## Li2SrNb2O7 (#63)
r2SCAN results
theoretical widest DOS gap near the Fermi level EF: 2.212 eV
theoretical occupied-unoccupied gap: 2.212 eV

## InSi19C20 (#160)
PBE results
remark: doubtful: the moment doesn't fit the electron count, so bands are partly filled on this k-mesh
theoretical widest DOS gap near the Fermi level EF: 1.476 eV
theoretical occupied-unoccupied gap: 0.000 eV

## monteponite (CdO)
HSEsol results
theoretical widest DOS gap near the Fermi level EF: 0.667 eV
theoretical occupied-unoccupied gap: 0.667 eV
expt.: band gap 0.84 eV (100 K, thermoreflectance)

## WO3 (P4/nmm), Nb substituting for W, 25% Nb
PBE results
theoretical widest DOS gap near the Fermi level EF: 1.155 eV
theoretical occupied-unoccupied gap: 0.000 eV
expt.: undoped WO3 (monoclinic): band gap 2.6 eV (approximate value)

## Zn5S3Se2 (#8)
PBE results
theoretical widest DOS gap near the Fermi level EF: 1.325 eV
theoretical occupied-unoccupied gap: 1.325 eV

## B1 MgO, Cl incorporated on the O sublattice (Cl_O), substituted fraction x = 1/16
PBEsol results
theoretical widest DOS gap near the Fermi level EF: 4.069 eV
theoretical occupied-unoccupied gap: 0.000 eV
expt.: undoped MgO (magnesia, Fm-3m): band gap 7.8 eV

## Ge2SSe3 (#5), Ga incorporated on the Ge sublattice (Ga_Ge) (next to 2 S and 2 Se), substituted fraction x = 1/12
PBEsol results
remark: doubtful: the moment doesn't fit the electron count, so bands are partly filled on this k-mesh
theoretical widest DOS gap near the Fermi level EF: 1.276 eV
theoretical occupied-unoccupied gap: 0.000 eV

## SD-Li2PNO2
r2SCAN0 results
theoretical widest DOS gap near the Fermi level EF: 8.605 eV
theoretical occupied-unoccupied gap: 8.605 eV